Computed values

With r2SCAN+rVV10, we obtain for HgTe5 (space group P3221) (temperature: 300) a κL along the highest-κ direction at room temperature (r2SCAN, BTE) of 0.66 W/mK, an average LTC at room temperature excluding isotope scattering, from r2SCAN Boltzmann transport calculations of 0.54 W/mK, a proportion of heat-carrying phonon scattering due to four-phonon interactions in an r2SCAN BTE calculation at room temperature of 15.9 %, a cutoff MFP giving half of the total lattice thermal conductivity at room temperature by the BTE with the r2SCAN meta-GGA of 22.4 nm, a κL along a at room temperature (BTE, r2SCAN) of 0.47 W/mK and a BTE-calculated b-direction phonon thermal conductivity κph at room temperature in r2SCAN of 0.47 W/mK.
Calculations on AuCuSiTe3 (space group P21, no. 4) (temperature: 300) with r2SCAN meta-GGA yield a κL along the highest-κ direction at room temperature (r2SCAN, BTE) of 0.57 W/mK, an average LTC at room temperature excluding isotope scattering, from r2SCAN Boltzmann transport calculations of 0.52 W/mK, a proportion of heat-carrying phonon scattering due to four-phonon interactions in an r2SCAN BTE calculation at room temperature of 25.7 %, a cutoff MFP giving half of the total lattice thermal conductivity at room temperature by the BTE with the r2SCAN meta-GGA of 42.0 nm, a κL along a at room temperature (BTE, r2SCAN) of 0.46 W/mK and a BTE-calculated b-direction phonon thermal conductivity κph at room temperature in r2SCAN of 0.57 W/mK.
Calculations on layered perovskite Nb2Ca2O7 (space group P21, no. 4) with r2SCAN meta-GGA yield a κL along the highest-κ direction at room temperature (r2SCAN, BTE) of 3.11 W/mK.
Calculations on hexagonal NiS (temperature: 300) with r2SCAN meta-GGA (remark: without scattering by spins) yield a κL along the highest-κ direction at room temperature (r2SCAN, BTE) of 6.15 W/mK, an average LTC at room temperature excluding isotope scattering, from r2SCAN Boltzmann transport calculations of 6.23 W/mK, a κL along a at room temperature (BTE, r2SCAN) of 6.15 W/mK, a BTE-calculated b-direction phonon thermal conductivity κph at room temperature in r2SCAN of 6.15 W/mK and a c-axis κ_lat at room temperature from first-principles Boltzmann transport (r²SCAN) of 6.06 W/mK.
With r2SCAN meta-GGA, we obtain for NbCsO3 (space group P21/c, no. 14) (temperature: 300) a κL along the highest-κ direction at room temperature (r2SCAN, BTE) of 1.48 W/mK, an average LTC at room temperature excluding isotope scattering, from r2SCAN Boltzmann transport calculations of 0.87 W/mK, a proportion of heat-carrying phonon scattering due to four-phonon interactions in an r2SCAN BTE calculation at room temperature of 8.0 %, a cutoff MFP giving half of the total lattice thermal conductivity at room temperature by the BTE with the r2SCAN meta-GGA of 3.6 nm, a κL along a at room temperature (BTE, r2SCAN) of 1.47 W/mK and a BTE-calculated b-direction phonon thermal conductivity κph at room temperature in r2SCAN of 0.58 W/mK.
Calculations on Be4ZnTe5 (space group P3m1, no. 156) (temperature: 300) with r2SCAN meta-GGA yield a κL along the highest-κ direction at room temperature (r2SCAN, BTE) of 31.44 W/mK, an average LTC at room temperature excluding isotope scattering, from r2SCAN Boltzmann transport calculations of 31.57 W/mK, a proportion of heat-carrying phonon scattering due to four-phonon interactions in an r2SCAN BTE calculation at room temperature of 8.8 %, a cutoff MFP giving half of the total lattice thermal conductivity at room temperature by the BTE with the r2SCAN meta-GGA of 101.4 nm, a κL along a at room temperature (BTE, r2SCAN) of 31.44 W/mK and a BTE-calculated b-direction phonon thermal conductivity κph at room temperature in r2SCAN of 31.44 W/mK.
Calculations on InNaCs2Sb2 (space group Ibam, no. 72) (temperature: 300) with r2SCAN+rVV10 yield a κL along the highest-κ direction at room temperature (r2SCAN, BTE) of 1.71 W/mK, an average LTC at room temperature excluding isotope scattering, from r2SCAN Boltzmann transport calculations of 1.20 W/mK, a proportion of heat-carrying phonon scattering due to four-phonon interactions in an r2SCAN BTE calculation at room temperature of 10.2 %, a cutoff MFP giving half of the total lattice thermal conductivity at room temperature by the BTE with the r2SCAN meta-GGA of 25.3 nm, a κL along a at room temperature (BTE, r2SCAN) of 1.26 W/mK and a BTE-calculated b-direction phonon thermal conductivity κph at room temperature in r2SCAN of 0.61 W/mK.
With r2SCAN meta-GGA, we obtain for GdLuO4 (space group Cm, no. 8) (temperature: 300) (remark: without scattering by spins) a κL along the highest-κ direction at room temperature (r2SCAN, BTE) of 16.02 W/mK, an average LTC at room temperature excluding isotope scattering, from r2SCAN Boltzmann transport calculations of 14.88 W/mK, a κL along a at room temperature (BTE, r2SCAN) of 15.54 W/mK, a BTE-calculated b-direction phonon thermal conductivity κph at room temperature in r2SCAN of 15.39 W/mK and a c-axis κ_lat at room temperature from first-principles Boltzmann transport (r²SCAN) of 13.24 W/mK.
With r2SCAN meta-GGA, we obtain for Mg3Ge2Te6 (space group P-31c, no. 163) (temperature: 300) a κL along the highest-κ direction at room temperature (r2SCAN, BTE) of 1.54 W/mK, an average LTC at room temperature excluding isotope scattering, from r2SCAN Boltzmann transport calculations of 1.32 W/mK, a proportion of heat-carrying phonon scattering due to four-phonon interactions in an r2SCAN BTE calculation at room temperature of 7.8 %, a cutoff MFP giving half of the total lattice thermal conductivity at room temperature by the BTE with the r2SCAN meta-GGA of 26.0 nm, a κL along a at room temperature (BTE, r2SCAN) of 1.54 W/mK and a BTE-calculated b-direction phonon thermal conductivity κph at room temperature in r2SCAN of 1.54 W/mK.
Calculations on CdCl2 (space group R-3m, no. 166) (temperature: 300) with r2SCAN+rVV10 yield a κL along the highest-κ direction at room temperature (r2SCAN, BTE) of 3.71 W/mK, an average LTC at room temperature excluding isotope scattering, from r2SCAN Boltzmann transport calculations of 2.81 W/mK, a proportion of heat-carrying phonon scattering due to four-phonon interactions in an r2SCAN BTE calculation at room temperature of 12.7 %, a cutoff MFP giving half of the total lattice thermal conductivity at room temperature by the BTE with the r2SCAN meta-GGA of 19.9 nm, a κL along a at room temperature (BTE, r2SCAN) of 3.71 W/mK and a BTE-calculated b-direction phonon thermal conductivity κph at room temperature in r2SCAN of 3.71 W/mK.
Calculations on GeO2 (space group I41/amd, no. 141) (temperature: 300, grain: 20) with r2SCAN meta-GGA yield a κL along the highest-κ direction at room temperature (r2SCAN, BTE) of 38.37 W/mK, an average LTC at room temperature excluding isotope scattering, from r2SCAN Boltzmann transport calculations of 37.77 W/mK, a proportion of heat-carrying phonon scattering due to four-phonon interactions in an r2SCAN BTE calculation at room temperature of 3.6 %, a cutoff MFP giving half of the total lattice thermal conductivity at room temperature by the BTE with the r2SCAN meta-GGA of 94.2 nm, a κL along a at room temperature (BTE, r2SCAN) of 38.37 W/mK and a BTE-calculated b-direction phonon thermal conductivity κph at room temperature in r2SCAN of 38.37 W/mK. In the lab, GeO2 (P42/mnm) shows a thermal conductivity of 52.9 W/(m K) (film, 1100 nm, along c, 300 K, time-domain thermoreflectance).
With r2SCAN meta-GGA, we obtain for KYMg2Se4 (space group P-3m1) (temperature: 300) a κL along the highest-κ direction at room temperature (r2SCAN, BTE) of 8.50 W/mK, an average LTC at room temperature excluding isotope scattering, from r2SCAN Boltzmann transport calculations of 6.82 W/mK, a proportion of heat-carrying phonon scattering due to four-phonon interactions in an r2SCAN BTE calculation at room temperature of 13.0 %, a cutoff MFP giving half of the total lattice thermal conductivity at room temperature by the BTE with the r2SCAN meta-GGA of 35.3 nm, a κL along a at room temperature (BTE, r2SCAN) of 8.50 W/mK and a BTE-calculated b-direction phonon thermal conductivity κph at room temperature in r2SCAN of 8.50 W/mK.
Calculations on AlInP2 (space group I-42d, no. 122) (temperature: 300) with r2SCAN+rVV10 yield a κL along the highest-κ direction at room temperature (r2SCAN, BTE) of 28.88 W/mK, an average LTC at room temperature excluding isotope scattering, from r2SCAN Boltzmann transport calculations of 28.63 W/mK, a proportion of heat-carrying phonon scattering due to four-phonon interactions in an r2SCAN BTE calculation at room temperature of 8.3 %, a cutoff MFP giving half of the total lattice thermal conductivity at room temperature by the BTE with the r2SCAN meta-GGA of 870.0 nm, a κL along a at room temperature (BTE, r2SCAN) of 28.88 W/mK and a BTE-calculated b-direction phonon thermal conductivity κph at room temperature in r2SCAN of 28.88 W/mK.
Calculations on InGa5S8 (space group Cc) (temperature: 300) with r2SCAN+rVV10 yield a κL along the highest-κ direction at room temperature (r2SCAN, BTE) of 0.94 W/mK, an average LTC at room temperature excluding isotope scattering, from r2SCAN Boltzmann transport calculations of 0.81 W/mK, a proportion of heat-carrying phonon scattering due to four-phonon interactions in an r2SCAN BTE calculation at room temperature of 30.0 %, a cutoff MFP giving half of the total lattice thermal conductivity at room temperature by the BTE with the r2SCAN meta-GGA of 13.5 nm, a κL along a at room temperature (BTE, r2SCAN) of 0.85 W/mK and a BTE-calculated b-direction phonon thermal conductivity κph at room temperature in r2SCAN of 0.83 W/mK.
Calculations on NiMgF6 (space group R-3, no. 148) (temperature: 300) with r2SCAN meta-GGA yield a κL along the highest-κ direction at room temperature (r2SCAN, BTE) of 12.24 W/mK, an average LTC at room temperature excluding isotope scattering, from r2SCAN Boltzmann transport calculations of 10.28 W/mK, a proportion of heat-carrying phonon scattering due to four-phonon interactions in an r2SCAN BTE calculation at room temperature of 10.8 %, a cutoff MFP giving half of the total lattice thermal conductivity at room temperature by the BTE with the r2SCAN meta-GGA of 36.8 nm, a κL along a at room temperature (BTE, r2SCAN) of 9.21 W/mK and a BTE-calculated b-direction phonon thermal conductivity κph at room temperature in r2SCAN of 9.21 W/mK.
Calculations on HgBeTe2 (space group I-42d) (temperature: 300) with r2SCAN+rVV10 yield a κL along the highest-κ direction at room temperature (r2SCAN, BTE) of 1.78 W/mK, an average LTC at room temperature excluding isotope scattering, from r2SCAN Boltzmann transport calculations of 1.73 W/mK, a proportion of heat-carrying phonon scattering due to four-phonon interactions in an r2SCAN BTE calculation at room temperature of 22.0 %, a cutoff MFP giving half of the total lattice thermal conductivity at room temperature by the BTE with the r2SCAN meta-GGA of 114.5 nm, a κL along a at room temperature (BTE, r2SCAN) of 1.78 W/mK and a BTE-calculated b-direction phonon thermal conductivity κph at room temperature in r2SCAN of 1.78 W/mK.
Calculations on Be7ZnCd2Te10 (space group P1, no. 1) with r2SCAN+rVV10 yield a κL along the highest-κ direction at room temperature (r2SCAN, BTE) of 8.71 W/mK.
With r2SCAN+rVV10, we obtain for MgCuTmS3 (space group R3m, no. 160) (temperature: 300) a κL along the highest-κ direction at room temperature (r2SCAN, BTE) of 5.49 W/mK, an average LTC at room temperature excluding isotope scattering, from r2SCAN Boltzmann transport calculations of 4.89 W/mK, a proportion of heat-carrying phonon scattering due to four-phonon interactions in an r2SCAN BTE calculation at room temperature of 24.8 %, a cutoff MFP giving half of the total lattice thermal conductivity at room temperature by the BTE with the r2SCAN meta-GGA of 41.4 nm, a κL along a at room temperature (BTE, r2SCAN) of 5.49 W/mK and a BTE-calculated b-direction phonon thermal conductivity κph at room temperature in r2SCAN of 5.49 W/mK.
Calculations on AlAsO4 (space group Cmmm, no. 65) (temperature: 300) with r2SCAN meta-GGA yield a κL along the highest-κ direction at room temperature (r2SCAN, BTE) of 66.91 W/mK, an average LTC at room temperature excluding isotope scattering, from r2SCAN Boltzmann transport calculations of 48.29 W/mK, a proportion of heat-carrying phonon scattering due to four-phonon interactions in an r2SCAN BTE calculation at room temperature of 3.5 %, a cutoff MFP giving half of the total lattice thermal conductivity at room temperature by the BTE with the r2SCAN meta-GGA of 66.1 nm, a κL along a at room temperature (BTE, r2SCAN) of 51.49 W/mK and a BTE-calculated b-direction phonon thermal conductivity κph at room temperature in r2SCAN of 26.18 W/mK.
Calculations on post-perovskite SnCaO3 (temperature: 300) with r2SCAN meta-GGA yield a κL along the highest-κ direction at room temperature (r2SCAN, BTE) of 18.69 W/mK, an average LTC at room temperature excluding isotope scattering, from r2SCAN Boltzmann transport calculations of 12.76 W/mK, a proportion of heat-carrying phonon scattering due to four-phonon interactions in an r2SCAN BTE calculation at room temperature of 6.1 %, a cutoff MFP giving half of the total lattice thermal conductivity at room temperature by the BTE with the r2SCAN meta-GGA of 25.5 nm, a κL along a at room temperature (BTE, r2SCAN) of 18.69 W/mK and a BTE-calculated b-direction phonon thermal conductivity κph at room temperature in r2SCAN of 7.52 W/mK. As measured, SnCaO3 (Pnma) has a thermal conductivity of 0.0302 W/(cm K), or 3.02 W/(m K) (317.9 K, specimen density 5.08 g/cm3, 0.57% water absorption, second run).
Calculations on Al2SiO4F2 (space group P42/mnm, no. 136) (temperature: 300, grain: 20) with r2SCAN meta-GGA yield a κL along the highest-κ direction at room temperature (r2SCAN, BTE) of 25.31 W/mK, an average LTC at room temperature excluding isotope scattering, from r2SCAN Boltzmann transport calculations of 24.71 W/mK, a proportion of heat-carrying phonon scattering due to four-phonon interactions in an r2SCAN BTE calculation at room temperature of 5.4 %, a cutoff MFP giving half of the total lattice thermal conductivity at room temperature by the BTE with the r2SCAN meta-GGA of 26.8 nm, a κL along a at room temperature (BTE, r2SCAN) of 25.31 W/mK and a BTE-calculated b-direction phonon thermal conductivity κph at room temperature in r2SCAN of 25.31 W/mK. Experimentally, Al2SiO4F2 (topaz, Pnma) has a thermal conductivity of 23.4 W/(m K) (273 K, mineral).
With r2SCAN meta-GGA, we obtain for Mg3KGeAs (space group P4/nmm, no. 129) (temperature: 300) a κL along the highest-κ direction at room temperature (r2SCAN, BTE) of 6.09 W/mK, an average LTC at room temperature excluding isotope scattering, from r2SCAN Boltzmann transport calculations of 4.71 W/mK, a proportion of heat-carrying phonon scattering due to four-phonon interactions in an r2SCAN BTE calculation at room temperature of 9.2 %, a cutoff MFP giving half of the total lattice thermal conductivity at room temperature by the BTE with the r2SCAN meta-GGA of 18.1 nm, a κL along a at room temperature (BTE, r2SCAN) of 6.09 W/mK and a BTE-calculated b-direction phonon thermal conductivity κph at room temperature in r2SCAN of 6.09 W/mK.
With r2SCAN meta-GGA, we obtain for AuCa2P (space group P21/m, no. 11) (temperature: 300) a κL along the highest-κ direction at room temperature (r2SCAN, BTE) of 2.63 W/mK, an average LTC at room temperature excluding isotope scattering, from r2SCAN Boltzmann transport calculations of 2.46 W/mK, a proportion of heat-carrying phonon scattering due to four-phonon interactions in an r2SCAN BTE calculation at room temperature of 9.0 %, a cutoff MFP giving half of the total lattice thermal conductivity at room temperature by the BTE with the r2SCAN meta-GGA of 38.8 nm, a κL along a at room temperature (BTE, r2SCAN) of 2.41 W/mK and a BTE-calculated b-direction phonon thermal conductivity κph at room temperature in r2SCAN of 2.63 W/mK.
Calculations on VCsN2 (space group Fd-3m, no. 227) (temperature: 300) with r2SCAN meta-GGA yield a κL along the highest-κ direction at room temperature (r2SCAN, BTE) of 8.47 W/mK, an average LTC at room temperature excluding isotope scattering, from r2SCAN Boltzmann transport calculations of 8.47 W/mK, a proportion of heat-carrying phonon scattering due to four-phonon interactions in an r2SCAN BTE calculation at room temperature of 13.0 %, a cutoff MFP giving half of the total lattice thermal conductivity at room temperature by the BTE with the r2SCAN meta-GGA of 5.9 nm, a κL along a at room temperature (BTE, r2SCAN) of 8.47 W/mK and a BTE-calculated b-direction phonon thermal conductivity κph at room temperature in r2SCAN of 8.47 W/mK.